HSE06+D3 gives H3Se2 (P1) (at 3 GPa) a calculated lowest direct band-gap energy E_dir of 3.561 eV and a harmonic mean of the directional hole effective masses of 0.895 m₀.
r²SCAN+D3(BJ) gives HfPtVS6 (P312) (at the lattice parameters of HfZrVS6) an average nearest-neighbour interatomic distance of 2.422 Å and an average distance from the Pt site to its 6 nearest neighbors of 2.415 Å.
HSE06 predicts that Sr3WS6 (C2/m) has a formation energy from the elements of -1.35 eV/atom.
HSE06 predicts that CaAu4Sn (F-43m) has a DOS within ~0.2 eV of EF of 0.158 states/eV per atom.
r²SCAN predicts that AuMnS2 (P2/c) (remark: doubtful: it relaxed to a cell whose proportions differ from the given one's by over 8%; without LO-TO splitting) has a top zone-centre optical mode of 374 1/cm.
r²SCAN predicts that niobium digermanide (NbGe2) (I4/mmm) (ε_biax = -1.5% in the (001) plane) has a cell length a of 3.336 Å, a c lattice constant of 8.564 Å, a ρ of 8.299 g cm⁻³, an average nearest-neighbour interatomic distance of 2.748 Å, a shortest Ge–X distance (X in the first shell) of 2.748 Å and a longest Ge bond length in the first coordination shell of 2.873 Å. When unstrained NbGe2 (CrSi2 type, P6222) is measured, the density is 8.2 g/cm³ (x-ray density).
PBEsol gives Li2Cd2PSb (R3m) a single-crystal elastic constant C44 of 28.51 GPa, an isotropic Poisson ratio (VRH) of 0.259, a polycrystalline P-wave velocity of 4.151 km s⁻¹, an isotropic aggregate VS of 2.369 km s⁻¹ and a θD from the mean sound velocity of 282.8 K.
PBEsol+D3(BJ) gives C8H8N2O2 (C2/c) (under 4.5 GPa pressure) an electron effective mass m* of 1.47 m₀.
PBEsol predicts that scheelite strontium tungstate (I41/a) has a mean atomic volume of 14.5 Å³ per atom.
r²SCAN predicts that Zr2CrAu (P4/mmm) (at the lattice parameters of Zr2MoAu) has an incompressibility of 117 GPa.
WC gives Nb3MoC2N2 (P3m1) a formation energy from the elements of -0.80 eV/atom.
PBEsol gives Ta3N5 (Cmcm) a mean atomic volume of 12.7 Å³ per atom. In experiments on it, the volume is 12.73 Å³/atom (diffraction).